{"compound": "indium bismuthide", "system": "(110) surface slab, t ≈ 10 Å, outermost Bi atoms replaced with As", "method": "hybrid DFT (HSE06)", "ionisation energy [eV]": 4.86}
{"compound": "Pb4C3Ge", "space_group": "#115", "system": "neutral C antisite on the Pb site (next to 2 C), 32 atoms per supercell", "method": "DFT (r2SCAN)", "largest host-atom relaxation distance [Å]": 0.652}
{"compound": "TiZrSr2O6", "space_group": "#87", "system": "(100) slab, film 5.7 angstroms in thickness", "method": "DFT (PBE)", "avg. NN distance r_NN [Å]": 2.023, "film thickness measured between the outermost atomic centers [Å]": 4.815, "shortest interatomic distance [Å]": 1.774}
{"compound": "NbTaP2", "space_group": "#44", "method": "DFT (PBE)", "a-axis length [Å]": 3.333, "b lattice parameter [Å]": 3.346, "length of lattice vector c [Å]": 11.42}
{"compound": "orthorhombic platinum silicide", "space_group": "#62", "system": "(010) slab, film 9.0 angstroms in thickness", "method": "RPBE", "remark": "doubtful", "DOS within ~0.2 eV of E_F [states/eV per atom]": 0.362}
{"compound": "Sb2AsS2", "space_group": "#12", "system": "(110) slab, film 3.7 angstroms in thickness", "method": "DFT (PBEsol)", "ionisation energy [eV]": 4.91}
{"compound": "Pt2Mo-type VNi2", "space_group": "Immm", "system": "(001) surface, 18.8 Å film", "method": "WC", "DOS within ~0.2 eV of E_F [states/eV per atom]": 1.040}
{"compound": "germanium selenide", "system": "Pb-for-Ge substitution in a sheet, 1/16 substitution", "method": "DFT (PBEsol)", "remark": "doubtful", "ionisation energy [eV]": 4.27}
{"compound": "cubic diamond (carbon)", "system": "(111) slab, H-capped slab of thickness 8.2 Å", "method": "DFT (LDA)", "calculated smallest direct gap [eV]": 2.854, "experimental value": "bulk C (diamond, Fd-3m): smallest direct gap = 7.3 eV (Γ25'v to Γ15c)"}
{"compound": "zinc blende indium phosphide", "space_group": "#216", "method": "DFT (LDA)", "calculated band-gap energy [eV]": 0.51, "experimental value": "band gap = 1.34 eV (298 K)"}
{"compound": "NaNO2", "space_group": "Imm2", "system": "C substituting for N, 12.5% C", "method": "HSE06@PBE", "calculated largest energy gap near the Fermi level [eV]": 2.752, "calculated energy separation between the highest filled and lowest empty states [eV]": 2.752, "cell spin magnetic moment [Bohr magnetons]": 1, "largest single-site spin moment (m_max) [Bohr magnetons]": 0.182, "experimental value": "undoped NaNO2 (Imm2): optical gap = 3.14 eV (293 K)"}
{"compound": "fluorite-type CuAl2", "system": "neutral vacant Al site, supercell of 48 atoms, under copper-rich conditions", "method": "PW91", "remark": "doubtful: it includes the strain energy of another functional's geometry", "defect formation energy [eV]": 1.81}
{"compound": "TiVSi4", "space_group": "P21/m", "system": "(010) surface, 7.1 Å film", "method": "DFT (PBE)", "vacuum work function [eV]": 4.49}
{"compound": "Ga2AlPAs2", "space_group": "Imm2", "system": "(010) surface, 6.0 Å film", "method": "SCAN", "electron affinity (EA) [eV]": 4.89}
{"compound": "monoclinic KO3Cl", "system": "neutral vacant K site, 40-site supercell, all Δμ = 0 relative to the elemental phases", "method": "PBE+rVV10L", "remark": "doubtful: it includes the strain energy of another functional's geometry", "defect formation energy [eV]": 5.55}
{"compound": "sodium telluride", "space_group": "#62", "system": "(010) slab, film 9.6 angstroms in thickness", "method": "PBE0@PBE", "electron affinity (EA) [eV]": 2.09}
{"compound": "Sb4S3Te3", "space_group": "#12", "method": "HSE06@PBE", "remark": "doubtful: the step to a band edge, which was taken from another method's bands, may not hold here", "calculated band-gap energy [eV]": 0.00}
{"compound": "rock-salt PbSe", "space_group": "Fm-3m", "system": "(110) surface, 4.4 Å film", "method": "DFT (PBE)", "specific surface energy [J m-2]": 0.18}
{"compound": "KCO2", "space_group": "#55", "method": "DFT (PBE)", "calculated smallest direct gap [eV]": 2.778}
{"compound": "CSi4", "space_group": "#12", "system": "(010) slab, film 5.2 angstroms in thickness", "method": "DFT (PBE)", "vacuum work function [eV]": 4.46}
{"compound": "CsSeO4", "space_group": "#141", "system": "(001) slab, film 7.3 angstroms in thickness", "method": "DFT (r2SCAN)", "calculated band-gap energy [eV]": 0.00}
{"compound": "CdSr", "system": "(110) surface slab, t ≈ 11 Å, outermost Sr atoms replaced with La", "method": "r2SCAN+rVV10", "vacuum work function [eV]": 3.22}
{"compound": "arsenic triiodide", "space_group": "#148", "method": "PET-OMAD-S+D3(BJ) (machine-learned potential)", "atomic volume [Å³/atom]": 32.7, "experimental value": "volume = 40.19 Å³/atom (diffraction)"}
{"compound": "Mo3CrC2N2", "space_group": "#187", "system": "(11-20) slab, film 5.6 angstroms in thickness", "method": "DFT (PBE)", "remark": "doubtful", "DOS within ~0.2 eV of E_F [states/eV per atom]": 0.785}